DFT results

Task: estimate the GGA-PBEsol result for Y2PBrCl2 (Pmmm).
Answer: volume 26.9 Å³ per atom

In the lab, unstrained NaMgAs (P4/nmm) shows a volume of 23.26 Å³/atom (diffraction).
Task: estimate the GGA-PBE result for NaMgAs (P4/nmm) ((001) in-plane biaxial strain of -2.4%).
Answer: volume 22.6 Å³ per atom